Crystal	Space group	Case	Theory	Remark	Result	experiment
monoclinic MoPt4Ni3 intermetallic	C2/m, no. 12	Cu-on-Ni substitution (Cu_{Ni}) (next to 4 Mo and 8 Pt), 1 out of 12	HSE06	doubtful: the cells may be in different spin or electronic states, so their differences needn't come from the stated change	N(E) within ~0.4 eV of E_F 0.356 states/eV per atom; spin polarization P close to the Fermi level 1.64 %; total spin moment per cell 17.03 μ_B	-
TaTiWMo5	P42/mmc	-	r²SCAN	-	density 11.65 g cm⁻³; ⟨d_NN⟩ 2.734 Å; cell length a 6.340 Å; c lattice constant 6.329 Å; average distance from W to its 8 nearest neighbors 2.723 Å; average distance from Ti to its 8 nearest neighbors 2.744 Å	-
tetragonal Cs2CuAuCl2Br4	I4/mmm, no. 139	-	r²SCAN	-	cell length a 7.582 Å; c lattice constant 11.00 Å	-
trigonal GeSi3C3Sn	P3m1, no. 156	-	SCAN	-	N(E) within ~0.4 eV of E_F 0.114 states/eV per atom	-
trigonal AsSeCl	P3m1, no. 156	-	rVV10	-	elastic modulus C33 39.08 GPa; elastic modulus C44 13.24 GPa; isotropic Poisson ratio (VRH) 0.265	-
hexagonal CaLa2Ag6 intermetallic	P6/mmm, no. 191	-	r²SCAN+SOC	-	N(E) within ~0.4 eV of E_F 0.644 states/eV per atom	-
HgZn4S4Se	Cm	neutral Zn vacancy (site 4 of 4), 30-atom cell, from the pure elements	OFR2	doubtful: it includes the strain energy of another functional's geometry	formation enthalpy 3.94 eV	-
Pd5HgP	P4/mmm	neutral Hg vacancy, 28-atom cell, from the pure elements	r²SCAN	-	formation enthalpy 2.23 eV	-
hexagonal Sc3PtGa5 intermetallic	P-62m, no. 189	-	PET-OMat-S (machine-learned potential)	-	B_0 95 GPa	-
Hf2Mn3Ge	P63/mmc	(10-10) surface, 12.8 Å film	GGA-PBEsol	-	total magnetic moment per atom 0.37 μB/atom	-
MoSi2-type Au2Al	-	(100)-oriented surface, film 10.0 angstroms in thickness	r²SCAN	-	vacuum work function 4.59 eV	-
MgPt2In intermetallic	-	thin (100)-oriented layer, thickness ≈ 8 Å, indexed as {110} in the underlying tetragonal cell, Sn substituted for the outermost In	GGA-PBEsol	-	calculated energy gap 0.00 eV	-
orthorhombic thallium copper zirconium selenide (TlCuZrSe3)	Cmcm, no. 63	-	HISS+SOC	-	calculated smallest direct gap 1.366 eV	-
trigonal Ru3RhPt2 intermetallic	P3m1, no. 156	(11-20)-oriented surface, film 8.1 angstroms in thickness	HSE06	-	vacuum work function 4.80 eV	-
trigonal tin nickel fluoride (Sn2NiF6)	P-3, no. 147	(10-10)-oriented surface, film 10.1 angstroms in thickness	HSE03	-	calculated energy gap 3.97 eV	-
orthorhombic holmium copper sulfide (HoCuS2)	Pnma, no. 62	(100)-oriented surface, film 6.7 angstroms in thickness	GGA-PBEsol	not the ground state	valence band maximum below the vacuum level 5.31 eV	-
indium lead fluoride (In2PbF4)	-	two-dimensional structure	LDA	-	valence band maximum below the vacuum level 5.47 eV	-
Hf6Sn2Ge	P-62m	(10-10) surface, 6.5 Å film	r²SCAN	-	⟨d_NN⟩ 2.805 Å; extent of the slab's atomic coordinates along the surface normal 4.776 Å; minimum interatomic distance 2.715 Å	-
magnesium telluride	-	thin (010)-oriented layer, ca. 14 Å thick, outermost tellurium exchanged for sulfur	HSE06	-	E_vac − E_CBM 3.20 eV	-
Ag2CdZn3Ga2S8	P1	Cl substituting for S (site 2 of 8), 1 in 16	GGA-PBEsol	-	substitutional energy 1.20 eV	-
trigonal Pt4Pd7Ni intermetallic	P-3m1, no. 164	Co-on-Pd substitution (Co_{Pd}) (site 3 of 4), doped with 14.3% cobalt	HSE06	-	N(E) within ~0.4 eV of E_F 0.628 states/eV per atom; spin polarization P close to the Fermi level -52.54 %; total spin moment per cell 7.095 μ_B; largest single-site spin moment (m_max) 2.238 μ_B	-
orthorhombic scandium nickel arsenide (Sc2NiAs)	Amm2, no. 38	(010)-oriented surface, film 3.7 angstroms in thickness	r²SCAN+rVV10	-	N(E) within ~0.2 eV of E_F 1.068 states/eV per atom	-
orthorhombic Sr2PdAuIn4 intermetallic	Amm2, no. 38	(010)-oriented surface, film 6.8 angstroms in thickness	GGA-PBEsol	-	vacuum work function 3.44 eV	-
KAlTe2	C2/c	-	GGA-PBEsol	-	modulus of rigidity (Hill average) 6.68 GPa; Hill-averaged Young's modulus 17.33 GPa; isotropic Poisson ratio (VRH) 0.296; longitudinal sound speed in the polycrystalline material 2.480 km s⁻¹; polycrystalline transverse sound velocity 1.334 km s⁻¹; elastic-constant Debye temperature T_D 134.9 K	-
double perovskite Sr2CuOsO6	-	(100)-oriented surface, film 5.3 angstroms in thickness	GGA-PBEsol	-	largest single-site spin moment (m_max) 0.370 μ_B	-
monoclinic ordered CsRhSe0.5S1.5	Cm, no. 8	-	LDA	-	calculated energy gap 0.83 eV	-
Hf3RhCo2Al3	-	(10-10) film, about 12 Å thick (on the ordered crystal's own axes), with Nb for the outermost Hf	HISS	-	calculated energy gap 0.00 eV	-
Sr2PbO4-type manganese(II) orthogermanate	-	(010)-oriented surface, film 4.6 angstroms in thickness	HSE06	not the ground state	⟨d_NN⟩ 1.917 Å; extent of the slab's atomic coordinates along the surface normal 3.148 Å; minimum interatomic distance 1.853 Å	-
tetragonal potassium tantalum nitride (KTaN2)	I-42d, no. 122	C-on-N substitution (C_{N}), 1 out of 16	DSH	-	calculated gap between the highest occupied and lowest unoccupied levels 1.786 eV; total spin moment per cell 1 μ_B; largest single-site spin moment (m_max) 0.452 μ_B	-
Ru4CoAl5	P4/mmm	(101) surface, 11.6 Å film	r²SCAN	-	surface energy σ 2.77 J m⁻²	-
monoclinic strontium niobium vanadium oxide (SrNb2V2O11)	Cm, no. 8	Ta-on-vanadium substitution (Ta_{V}) (site 1 of 2), 1 out of 4	LDA+U	-	calculated widest DOS gap near the Fermi level E_F 2.366 eV; calculated gap between the highest occupied and lowest unoccupied levels 2.366 eV	undoped SrNb2V2O11 (Cm): band gap 2.01 eV (powder, UV-vis diffuse reflectance)
Cd4HgS4Te	Cm	-	LDA	doubtful: the gap is so narrow that the bands may be crossed or inverted	calculated energy gap 0.10 eV	-